Computed values

- ScCu2GaO4 in No. 164: RS-DDH theoretical smallest direct gap 3.593 eV
- Li3Tl in Fm-3m, +0.5% biaxial strain in the (111) plane: PET-OMAD-S (machine-learned potential) volume 18.0 Å³/atom; vs measured: unstrained Li3Tl (Fm-3m): volume = 18.55 Å³/atom (diffraction)
- HfV2Rh9 in No. 164: HISS theoretical band gap Eg 0.00 eV
- lanthanum silver oxysulfide in No. 67: DFT (PBEsol) compression modulus 80 GPa
- Cs2Bi2O5 in P1, -2.25% uniaxial strain along [100]: DFT (PBEsol) frequency of the lowest Γ-point optical mode (negative values denote imaginary frequencies) 37.85 cm⁻¹, average ε∞ 4.507, zero-frequency electronic refractive index (directional average) 2.123
- FrScO2 in No. 122: r2SCAN meta-GGA compression modulus 51 GPa
- LT-zirconium(IV) molybdate, (001) plane strained biaxially by +1.6%: r2SCAN meta-GGA maximum distance from O to its first-shell neighbors 2.049 Å, perpendicular strain ε⊥ along the (001) normal -1.001 %
- LiBa4CuC2O10 in No. 121, uniaxial strain ∥ [100]: +1.5%: r2SCAN meta-GGA frequency of the lowest Γ-point optical mode (negative values denote imaginary frequencies) 44.62 cm⁻¹